With r2SCAN, we obtain for the (001) face of orthorhombic RbMnO$_4$ (rubidium permanganate) (Pnma) (11.4 Å thick layer) an electron affinity χ of 5.31 eV.
Calculations on Cu substituting for Co in cubic CoMoNbTi (F-43m) (sublattice concentration 1/8) with SOGGA yield a density of states within about 0.4 eV of the Fermi energy of 0.741 states/eV per atom, a spin polarisation in the vicinity of the Fermi level of 3.14 % and a largest local spin magnetic moment μ$_{spin}$ of 0.166 Bohr magnetons.
Calculations on a sheet of Ag2MoBr6 (R-3) (1 layer) with LDA yield a calculated E$_g$ of 0.00 eV.
With PBEsol, we obtain for a thin (001)-oriented layer of TiErGe (about 8 Å thick, with gadolinium in place of the outermost erbium) a nearest-neighbor distance averaged over all atoms of 2.790 angstrom, an out-of-plane distance between the outermost atoms of 5.219 angstrom and a separation between a replacement atom and the closest atom in the rest of the thin film of 2.935 angstrom.
With optB86b-vdW, we obtain for trigonal Mo$_3$ZrS$_5$Te$_3$ (P3m1) a density of states within about 0.4 eV of the Fermi energy of 0.286 states/eV per atom, a spin polarisation in the vicinity of the Fermi level of 7.11 % and a largest local spin magnetic moment μ$_{spin}$ of 0.179 Bohr magnetons.
Calculations on the (010) face of orthorhombic CrU$_2$N$_3$ (Immm) (7.4 Å thick layer) with LDA (remark: doubtful) yield a specific surface energy of 2.67 J/m².
In experiments on undoped Zn2PN3 (Cmc21), the band gap is 3.7 eV (powder, diffuse reflectance). Calculations on Hg substituting for Zn in wurtzite-derived Zn$_2$PN$_3$ (doped with 25% mercury) with HLE17 yield a calculated widest gap in the density of states around E$_F$ of 1.948 eV and a calculated E$_{LUMO}$ − E$_{HOMO}$ of 1.948 eV.
With HSEsol, we obtain for Fr5Br4I (Immm) a calculated smallest direct gap of 4.374 eV.
With LDA, we obtain for a nanosheet of monoclinic MoV$_2$Se$_6$ (C2/m) (2L) (remark: doubtful) a density of states within about 0.2 eV of the Fermi energy of 0.376 states/eV per atom.
With r²SCAN+rVV10, we obtain for monoclinic NiMg$_4$B$_{15}$ (Cm) (middle dopant–dopant configuration) (remark: doubtful) a defect–defect interaction energy (negative if attractive) of -0.295 eV.
Calculations on the (100) face of orthorhombic AgCs$_3$F$_4$ (Immm) (10.1 Å thick layer) with r2SCAN yield a specific surface energy of 0.35 J/m².
Calculations on monoclinic Pt$_2$TaSe$_5$Te (Cm) with r²SCAN+D3(BJ) yield a lattice parameter a of 13.53 angstrom, a unit-cell parameter b of 3.643 angstrom, a length of lattice vector c of 8.513 angstrom, a D$_{calc}$ of 8.955 g/cc, a nearest-neighbor distance averaged over all atoms of 2.520 angstrom and a β (conventional cell) of 104.8 degrees.
Calculations on a neutral Sc antisite on the Y site (site 1 of 2) in triclinic ScY$_3$La$_2$Te$_6$ (P-1) (calculated in a cell of 36 atoms) with LDA yield a density of states within about 0.4 eV of the Fermi energy of 0.709 states/eV per atom.
With r2SCAN, we obtain for the (100) face of tetragonal CuPtCo (I4mm) (10.6 Å thick layer) a net magnetic moment μ of 0.76 Bohr magnetons per atom.
Calculations on P substituting for N in rhombohedral NaNCO (R3m) (sublattice concentration 1/8) with PBEsol yield a substitutional energy of 2.26 eV.
With r2SCAN, we obtain for a neutral native Ni interstitial in tetragonal Al$_5$NiHf (P4/mmm) (calculated in a cell of 28 atoms) a largest host-atom relaxation distance of 0.036 angstrom.
Calculations on Be substituting for Cu in cubic CuAl$_2$O$_4$ (copper aluminate) (Fd-3m) (sublattice concentration 1/4) with PBEsol yield a density of states within about 0.4 eV of the Fermi energy of 0.363 states/eV per atom, a spin polarisation in the vicinity of the Fermi level of -75.22 %, a total spin magnetic moment of the cell of 3 Bohr magnetons and a largest local spin magnetic moment μ$_{spin}$ of 0.656 Bohr magnetons.
With HSE06, we obtain for tetragonal AlTa$_4$Si (I422) a calculated E$_g$ of 0.00 eV.
Calculations on K substituting for Ba in tetragonal NiBa$_2$O$_4$ (I4/mmm) (doped with 10% potassium) with LDA yield a density of states within about 0.4 eV of the Fermi energy of 0.944 states/eV per atom, a spin polarisation in the vicinity of the Fermi level of -33.15 %, a total spin magnetic moment of the cell of 4.803 Bohr magnetons and a largest local spin magnetic moment μ$_{spin}$ of 0.416 Bohr magnetons.
Calculations on Au substituting for In in InSb (indium antimonide) (sublattice concentration 1/16) with mBEEF (remark: doubtful: it includes the strain energy of another functional's geometry) yield a substitutional energy of 0.84 eV.
Calculations on Ga substituting for Si (site 2 of 2) in monoclinic BaSi$_2$ (barium disilicide) (C2/m) (sublattice concentration 1/16) with PBEsol yield a substitutional energy of -0.26 eV.
Calculations on the (100) surface of Sr3Ga4 (Immm) (10.7 Å film) with MACE-MPA-0 (machine-learned potential) yield a specific surface energy of 0.66 J/m².
With PBEsol, we obtain for the (110) face of tetragonal GaCoRuV (P4mm) (4.2 Å thick layer) a density of states within about 0.2 eV of the Fermi energy of 0.979 states/eV per atom and a largest local spin magnetic moment μ$_{spin}$ of 0.000 Bohr magnetons.
Calculations on I substituting for Se in tetragonal Al$_2$GeSe (I-42d) (sublattice concentration 1/10) with MACE-MPA-0 (machine-learned potential) yield a substitutional energy of 1.18 eV.
With optPBE-vdW, we obtain for a neutral missing K atom (next to 6 Bi and 8 K) in rhombohedral Bi$_2$AuK$_5$ (R-3m) (calculated in a cell of 32 atoms) a largest local spin magnetic moment μ$_{spin}$ of 0.057 Bohr magnetons.
Calculations on the (010) face of monoclinic B$_4$PAs$_2$Sb (Cm) (8.5 Å thick layer) with PET-MAD-S 1.6 (machine-learned potential) yield a specific surface energy of 1.51 J/m².
In experiments on ZnMoO4 (P2/c), the band gap is 3.17 eV (powder, diffuse reflectance). With HISS, we obtain for monoclinic ZnMoO$_4$ (zinc molybdate) (C2/c) a calculated smallest direct gap of 4.935 eV.
Calculations on CdZn4Te5 (I-4) with bond-order (force field) yield a bulk modulus B of 51 GPa.
With HSE06, we obtain for the (110) face of tetragonal ZnNi$_2$Sc (P4/mmm) (6.6 Å thick layer) a calculated E$_g$ of 0.00 eV.
Calculations on InGa4PN3Sb (Cm) with r2SCAN yield a D$_{calc}$ of 5.881 g/cc, a nearest-neighbor distance averaged over all atoms of 2.103 angstrom, a lattice parameter a of 20.20 angstrom, a unit-cell parameter b of 3.273 angstrom, a length of lattice vector c of 5.169 angstrom and a β (conventional cell) of 103.5 degrees.
With HISS+SOC, we obtain for the (100) face of tetragonal PbClI (P4/nmm) (7.1 Å thick layer) a calculated smallest direct gap of 2.714 eV.
With HSE06, we obtain for a nanosheet of monoclinic InTl$_5$S$_4$ (C2/m) (1-layer) an electron affinity χ of 3.61 eV.